## Cs2SnI6 double perovskite
PBE+D3 results
remark: without LO-TO splitting
maximum zone-center phonon frequency (no LO-TO splitting): 155 cm-1

## wurtzite AlN (space group P63mc)
OFR2 results
remark: without LO-TO splitting
maximum zone-center phonon frequency (no LO-TO splitting): 716 cm-1
observed: AlN (F-43m): highest zone-centre phonon 646 cm⁻¹ (film, infrared spectroscopic ellipsometry)

## magnetoplumbite-type BaFe12O19
r²SCAN+D4 results
remark: without LO-TO splitting
maximum zone-center phonon frequency (no LO-TO splitting): 692 cm-1
observed: BaFe12O19 (M-type hexaferrite (magnetoplumbite), P63/mmc): highest zone-centre phonon 720 cm⁻¹ (film, Raman scattering)

## sulvanite Cu3VS4
RPBE results
remark: without LO-TO splitting
maximum zone-center phonon frequency (no LO-TO splitting): 428 cm-1

## AlB2-type MgB2 (space group P6/mmm)
B3LYP results
remark: without LO-TO splitting
maximum zone-center phonon frequency (no LO-TO splitting): 736 cm-1

## orthorhombic NdGaO3
DFT (PBEsol) results
remark: without LO-TO splitting
maximum zone-center phonon frequency (no LO-TO splitting): 668 cm-1

## 1T-VSe2
RPBE results
remark: without LO-TO splitting
maximum zone-center phonon frequency (no LO-TO splitting): 322 cm-1

## tetragonal Na3SbS4 (space group P-421c)
AM05 results
remark: without LO-TO splitting
maximum zone-center phonon frequency (no LO-TO splitting): 381 cm-1

## BiCu3S3 (space group P212121)
r²SCAN+D3 results
remark: without LO-TO splitting
maximum zone-center phonon frequency (no LO-TO splitting): 361 cm-1
observed: BiCu3S3 (P212121): highest zone-centre phonon 331 cm⁻¹ (film, Raman)

## K2CrO4 (space group Pnma)
SCAN results
remark: without LO-TO splitting
maximum zone-center phonon frequency (no LO-TO splitting): 982 cm-1

## gamma-CuI
r²SCANh results
remark: without LO-TO splitting
maximum zone-center phonon frequency (no LO-TO splitting): 128 cm-1
observed: highest zone-centre phonon 133 cm⁻¹ (single crystal, 80 K, Raman)

## rock-salt MnO (space group Fm-3m)
r²SCAN+rVV10 results
remark: without LO-TO splitting
maximum zone-center phonon frequency (no LO-TO splitting): 245 cm-1
observed: highest zone-centre phonon 267 cm⁻¹ (295 K, infrared reflectivity)

## rock-salt PbTe (space group Fm-3m)
vdW-DF-cx results
remark: without LO-TO splitting
maximum zone-center phonon frequency (no LO-TO splitting): 46 cm-1
observed: highest zone-centre phonon 25.81 cm⁻¹ (rocksalt, single crystal, 100 K, inelastic neutron scattering)

## zinc-blende GaN (space group F-43m)
r²SCANh results
remark: without LO-TO splitting
maximum zone-center phonon frequency (no LO-TO splitting): 555 cm-1
observed: highest zone-centre phonon 552 cm⁻¹

## greenockite (CdS)
revPBE results
remark: without LO-TO splitting
maximum zone-center phonon frequency (no LO-TO splitting): 271 cm-1
observed: CdS (F-43m): highest zone-centre phonon 246 cm⁻¹ (film, 4.1 nm, 100 K, in situ resonant Raman)

## scheelite-type SrMoO4
HSEsol results
remark: without LO-TO splitting
maximum zone-center phonon frequency (no LO-TO splitting): 943 cm-1
observed: highest zone-centre phonon 886 cm⁻¹ (powder, FT-Raman)